formula, symmetry, system, method, remark, result, measured
KCdFCl2, "P2_1/m, monoclinic", "H_{i}×, 30-atom cell", DFT-PBEsol, -, calculated widest gap near the Fermi level 2.691 eV; calculated gap between filled and empty levels 0.316 eV, -
HgGeF6, R-3, "neutral F vacancy, 32-atom cell", DFT-HSE06, -, calculated widest gap near the Fermi level 3.699 eV; calculated gap between filled and empty levels 0.000 eV, -
Bi4Si3O12, I-43d, "Sb substituting for Bi, 1 in 8", rSCAN, -, calculated widest gap near the Fermi level 4.379 eV; calculated gap between filled and empty levels 4.379 eV, "undoped Bi4Si3O12 (I-43d): optical gap 4.35 eV (single crystal, transmission cut-off wavelength)"
CdZn2Se2Te, "Cm, monoclinic", "Va_{Zn}× (site 3 of 4), 36-atom cell", DFT-PBEsol, -, calculated widest gap near the Fermi level 0.891 eV; calculated gap between filled and empty levels 0.000 eV, -
Se (selenium), "P2_12_12_1, orthorhombic", -, DD-RSH-CAM, -, calculated widest gap near the Fermi level 2.621 eV; calculated gap between filled and empty levels 2.621 eV, Se (P3121): band gap 1.8 eV (0 K)
BaMg2S3, "Immm, orthorhombic", "Te_{S} (6-fold site), 1 in 27", DFT-HSE06, -, calculated widest gap near the Fermi level 2.751 eV; calculated gap between filled and empty levels 2.751 eV, -
H8CdCuO4Cl4, "P-1, triclinic", "N_{O} (2-fold site), 1 in 8", DFT-HSE06, doubtful, calculated widest gap near the Fermi level 2.234 eV, -
clinopyroxene magnesium metagermanate, "C2/c, monoclinic", "Ca_{Mg} (site 2 of 2), 1 in 8", optB88-vdW, -, calculated widest gap near the Fermi level 2.810 eV; calculated gap between filled and empty levels 2.810 eV, "undoped MgGeO3 (Pbca): optical gap 5.68 eV (polycrystal, 295 K, diffuse reflectance)"
La2O3 (lanthanum oxide), "R-3, rhombohedral", "Sr_{La} (site 2 of 3), 1 in 12", WC, -, calculated widest gap near the Fermi level 3.536 eV; calculated gap between filled and empty levels 0.000 eV, undoped La2O3 (P-3m1): band gap 5.7 eV
ordered In0.5Ga0.25Al0.25P, "P3m1, trigonal", -, HSE06@PBE, -, calculated widest gap near the Fermi level 1.557 eV; calculated gap between filled and empty levels 1.557 eV, "In0.5Ga0.25Al0.25P (alloy, F-43m): band gap 2.25 eV (disordered alloy, at direct-indirect crossover composition)"
Ag4TeO4S, "P2_13, cubic", "Bi_{S}, 1 in 4", DFT-HSE06, -, calculated widest gap near the Fermi level 1.049 eV; calculated gap between filled and empty levels 0.000 eV, -
ordered In0.875Ga0.125Se0.75S0.25, "P3m1, trigonal", "Ga_{In}× (site 7 of 7), 48-atom cell", HSE06+D3(BJ), -, calculated widest gap near the Fermi level 1.219 eV; calculated gap between filled and empty levels 1.219 eV, -
ordered Ga0.75Al0.25N, "I-42m, tetragonal", -, DFT-HSE06, -, calculated widest gap near the Fermi level 3.648 eV; calculated gap between filled and empty levels 3.648 eV, "Ga0.75Al0.25N (alloy, amorphous): optical gap 4.1 eV (film, from transmission cutoff near 300 nm, UV-visible transmission)"
α-quartz silica, "P3_221, trigonal", "vanadium incorporated on the silicon sublattice, 1 in 9", DFT-HSE06, -, calculated widest gap near the Fermi level 2.962 eV; calculated gap between filled and empty levels 2.962 eV; net spin moment of the cell 1 μB; largest spin moment on one atom 0.787 μB, "undoped SiO2 (quartz, P3121): band gap 9.0 eV (approximate)"
ordered ZnS0.125Se0.875, "P3m1, trigonal", "Va_{Zn}× (site 1 of 8), 48-atom cell", DD-RSH-CAM, "doubtful: the moment doesn't fit the electron count, so bands are partly filled on this k-mesh", calculated widest gap near the Fermi level 2.220 eV; calculated gap between filled and empty levels 0.000 eV; net spin moment of the cell 1 μB; largest spin moment on one atom 0.317 μB, -
K2NaAg3C6N6, "P-31m, trigonal", "Si_{C}, 1 in 12", vdW-DF-cx, -, calculated widest gap near the Fermi level 2.361 eV; calculated gap between filled and empty levels 2.361 eV, -
InAl7P5As3, Cm, "neutral As vacancy (site 2 of 3), 32-atom cell", DFT-r2SCAN, -, calculated widest gap near the Fermi level 0.445 eV; calculated gap between filled and empty levels 0.000 eV, -
Sc2GaAl2N5, R3m, "neutral Al vacancy (site 1 of 2), 40-atom cell", DFT-HSE06, -, calculated widest gap near the Fermi level 0.929 eV; calculated gap between filled and empty levels 0.000 eV, -
K2NiF4-type Ca2SiO4, I4/mmm, "Sb substituting for Ca, 1 in 10", DFT-HSE06, "doubtful: the run may have ended in a false, metastable or unconverged electronic or spin state", calculated widest gap near the Fermi level 3.686 eV; calculated gap between filled and empty levels 0.000 eV, -
Ge7SSe5Te, "Cm, monoclinic", "Cl_{Se} (site 4 of 5), 1 in 15", DFT-HSE06, -, calculated widest gap near the Fermi level 0.308 eV; calculated gap between filled and empty levels 0.000 eV, -
K2Li2PbO4, C2/m, -, DFT-HSE06, -, calculated widest gap near the Fermi level 3.020 eV; calculated gap between filled and empty levels 3.020 eV, -
cinnabar-type mercury telluride, -, "Ge_{Hg}, 1 in 12", DFT-HSE06, -, calculated widest gap near the Fermi level 1.177 eV; calculated gap between filled and empty levels 1.177 eV, "undoped HgTe (zincblende, F-43m): band gap 0.0 eV (298 K, zero-gap, direct)"
InAlO3, "R3, rhombohedral", "Va_{Al}× (site 1 of 2), 40-atom cell", DFT-HSE06, -, calculated widest gap near the Fermi level 2.311 eV; calculated gap between filled and empty levels 1.085 eV; net spin moment of the cell 3 μB; largest spin moment on one atom 0.641 μB, -
ordered Cd0.5Zn0.5O, "Cmmm, orthorhombic", "Va_{O}× (next to 2 Zn), 32-atom cell", DFT-HSE06, -, calculated widest gap near the Fermi level 2.034 eV; calculated gap between filled and empty levels 2.034 eV, -
Hg2B23P10As10Sb5, "P1, triclinic", close pair, DFT-HSE06, -, calculated widest gap near the Fermi level 0.621 eV; calculated gap between filled and empty levels 0.621 eV, -
ordered In0.2Al0.8P, "I-4m2, tetragonal", "Va_{P}× (site 2 of 3), 50-atom cell", PBE0, doubtful, calculated widest gap near the Fermi level 1.342 eV, -
ordered ZrSnS3.5Se0.5, "P3m1, trigonal", "Br_{S} (site 5 of 7), 3.57% Br", HSE06+D3(BJ), -, calculated widest gap near the Fermi level 1.000 eV; calculated gap between filled and empty levels 0.000 eV, -
ordered ZnS0.5Se0.25Te0.25, "P3m1, trigonal", -, DFT-HSE06, -, calculated widest gap near the Fermi level 1.263 eV; calculated gap between filled and empty levels 1.263 eV, -
Hf2SnSe6, -, "Pb_{Sn} in a sheet, 1 in 4", DFT-HSE06, -, calculated widest gap near the Fermi level 0.709 eV; calculated gap between filled and empty levels 0.563 eV, -
MgSnP2O8, "C2/m, monoclinic", "Pb_{Sn}, 1 in 4", DFT-HSE06, -, calculated widest gap near the Fermi level 3.454 eV; calculated gap between filled and empty levels 3.454 eV, -
ordered Ge1.5SnSi0.5N4, "Pm, monoclinic", -, B3LYP, -, calculated widest gap near the Fermi level 3.237 eV; calculated gap between filled and empty levels 3.237 eV, -
Cd3Zn5Te8, Pmm2, "Cl substituting for Te (site 5 of 6), 1 in 16", DFT-PBEsol, -, calculated widest gap near the Fermi level 0.750 eV; calculated gap between filled and empty levels 0.000 eV, -